Simulation summary

According to r²SCAN+rVV10, tetragonal strontium molybdate(VI) has a volume per atom of 14.4 Å³ per atom. Experiment gives it a volume of 14.71 Å³/atom (diffraction). At the DFT-PBEsol level, Co₇RuTa₄ (P2/m, no. 10) shows an E_form of -0.23 eV atom⁻¹. At the Stillinger-Weber (force field) level, ZnHgSSe (P6₃mc, no. 186) shows an incompressibility of 71 GPa. At the DFT (r2SCAN) level, In₅Te₆ (C2/m, no. 12) ((010) plane strained biaxially by -1.5%) shows a lattice parameter along the a axis of 7.373 Å, a b-axis lattice constant of 13.09 Å, a lattice constant c of 7.394 Å, a volumetric mass density of 6.618 g cm⁻³, an average nearest-neighbor distance of 2.998 Å and a minimum distance from Te to its nearest neighbors of 2.990 Å. According to rVV10, C₄H₁₀F₄GeS₂ (P2₁/c, no. 14) (at a pressure of 3 GPa) has a computed band gap E_g of 4.09 eV. At the DFT (r2SCAN) level, Pd₃Tl₂Se₄ (Fmmm, no. 69) (lattice parameters set to Tl₂Ni₃Se₄ values) shows a DOS within ~0.2 eV of E_F of 0.116 states/eV per atom. At the TASK level, Cd₃BeS₄ (I4̄2m, no. 121) (ε_[110] = +1%, uniaxial) shows an orientationally averaged effective hole mass (harmonic average) of 0.508 mₑ. According to DFT (r2SCAN), InSiO₃ (P3̄1m, no. 162) (ε_[11̄00] = -1%, uniaxial) has a volume per atom of 13.5 Å³ per atom. According to rVV10, RuPbO₃ (P2₁/m, no. 11) (at a pressure of 2 GPa) has a volume per atom of 13.4 Å³ per atom. At the EAM (force field) level, cubic Laves phase Co₂Zr ((001) plane strained biaxially by +0.5%) shows a softest optical mode frequency at q = 0 (negative if unstable) of 101.5 cm⁻¹. At the AM05 level, GaPd₅P (P4/mmm, no. 123) shows a DOS within ~0.2 eV of E_F of 0.128 states/eV per atom. According to TM, Ta2TiSiC4 (P3m1) has a volume per atom of 12.8 Å³ per atom. At the MACE-MPA-0 (machine-learned potential) level, Ga₃In₂As₅ (Imm2, no. 44) ((001) plane strained biaxially by +2%) shows a volume per atom of 26.4 Å³ per atom. At the PET-MAD-S 1.6 (machine-learned potential) level, BaYBi (I4/mmm) shows an E_form of -0.90 eV atom⁻¹. At the Stillinger-Weber (force field) level, HgZn₃S₃Se (Amm2, no. 38) shows a G_H of 31.36 GPa, a Young's modulus (Voigt–Reuss–Hill average) of 83.84 GPa, a Voigt-Reuss-Hill Poisson ratio ν_VRH of 0.337, a longitudinal sound velocity v_l (polycrystalline) of 4.846 km s⁻¹, a transverse elastic wave velocity in the polycrystal of 2.405 km s⁻¹ and a Debye characteristic temperature from elastic data of 287.2 K. According to DFT (r2SCAN), Ru₂LaKO₆ (C2/m, no. 12) has a maximum atom-resolved spin moment of 1.321 μB. According to PET-OMat-S (machine-learned potential), CoNiAl2 (Fm-3m) has a longitudinal sound velocity v_l (polycrystalline) of 6.431 km s⁻¹, a transverse elastic wave velocity in the polycrystal of 3.304 km s⁻¹ and a Debye characteristic temperature from elastic data of 483.0 K. At the TM level, In₅RuY (P4/mmm, no. 123) shows a computed band gap E_g of 0.00 eV. According to DFT (r2SCAN), D022 NbAl3 (I4/mmm) has a volume per atom of 15.8 Å³ per atom. According to DFT (r2SCAN), HgPbSe₂ (I4̄2d, no. 122) has a volume per atom of 34.5 Å³ per atom. According to MACE-MPA-0+D3(BJ) (machine-learned potential), NbLi₃SeTe₃ (R3m, no. 160) has a volume per atom of 31.6 Å³ per atom. According to DFT (r2SCAN), Sr₄SeTe₃ (Cmmm, no. 65) (lattice parameters set to Ca₄SeTe₃ values) has a G_H of 31.67 GPa, a Young's modulus (Voigt–Reuss–Hill average) of 82.07 GPa, a Voigt-Reuss-Hill Poisson ratio ν_VRH of 0.296, a longitudinal sound velocity v_l (polycrystalline) of 4.480 km s⁻¹ and a transverse elastic wave velocity in the polycrystal of 2.413 km s⁻¹. At the r²SCAN+D3(BJ) level, β-InSe (P63/mmc) (at 1 GPa) shows a computed min. direct gap of 0.884 eV. Experimentally, InSe (P63/mmc) at ambient pressure has a band gap of 1.28 eV. At the DFT-PBEsol level, ZrHf (P6̄m2, no. 187) ((0001) plane strained biaxially by +3%) shows a volume per atom of 22.8 Å³ per atom. According to optB86b-vdW, Co₂Pu (Fd3̄m, no. 227) (remark: doubtful: the run may have ended in a false, metastable or unconverged electronic or spin state) has a total magnetic moment per atom of 0.00 μ_B/atom. According to hybrid DFT (HSE06), Sc₄GeTe₃ (Pm3̄m, no. 221) has a DOS within ~0.2 eV of E_F of 0.293 states/eV per atom. At the DFT (r2SCAN) level, In₂PdMg₅ (I4/mmm, no. 139) ((001) plane strained biaxially by +1%) shows a volume per atom of 20.3 Å³ per atom. At the r²SCAN+D3(BJ) level, anti-CdCl2-type Cs2O (R-3m) (+3% biaxial strain in the (0001) plane) (remark: doubtful: it relaxed to a cell whose proportions differ from the given one's by over 8%) shows a computed min. direct gap of 2.087 eV. Experimentally, unstrained Cs2O (R-3m) has a smallest direct gap of 2.2 eV (powder, 4.2 K, optical absorption). At the TASK level, C₁₄H₈Se₂ (P2₁/c, no. 14) shows an orientationally averaged effective hole mass (harmonic average) of 3.367 mₑ. According to DFT (r2SCAN), In₃S₄ (Cmmm, no. 65) (ε_[010] = -1%, uniaxial) has a lattice parameter along the a axis of 7.813 Å, a b-axis lattice constant of 10.55 Å, a lattice constant c of 3.845 Å, a volumetric mass density of 4.951 g cm⁻³, an average nearest-neighbor distance of 2.638 Å and a minimum distance from S to its nearest neighbors of 2.632 Å. At the PET-OMat-S (machine-learned potential) level, InNi₂Cu₂Sc (P4̄m2, no. 115) shows an incompressibility of 121 GPa. At the PET-OMat-S (machine-learned potential) level, Sn₅In₂ (R3̄m, no. 166) shows a softest optical mode frequency at q = 0 (negative if unstable) of 32.36 cm⁻¹.